DFT results

r2SCAN+rVV10 predicts that MoGeSi(010) surface (space group Fdd2) (thickness t = 4.4 Å) has an electronic DOS in a window of about ±0.2 eV centered on the Fermi energy of 0.720 states/eV per atom.
DFT-PBE gives a sheet of rhombohedral graphite (C) (space group R-3m) (4 layers) an E$_{vac}$ − E$_{F}$ of 4.28 eV. When C (P63/mmc) is measured, the work function is 4.8 eV (film, 7 layers, Kelvin probe force microscopy in ultra-high vacuum).
SevenNet-l3i5 (machine-learned potential) predicts that a neutral nitrogen interstitial (N$_\text{i}$) in marcasite-type RuSb$_{2}$ (space group Pnnm) (24-atom cell, Ru-rich growth conditions) has a ΔE$_{f}$ of 1.49 eV.
revPBE gives Fe$_{4}$NiPd$_{3}$B$_{8}$ (space group Cm) (remark: doubtful) an electronic DOS in a window of about ±0.4 eV centered on the Fermi energy of 0.395 states/eV per atom.